When KCo(HCO2)3 (C2/c) is calculated with r²SCAN+U, the mean atomic volume is 11.7 Å³ per atom. As measured, it has a volume of 11.75 Å³/atom (293 K, diffraction).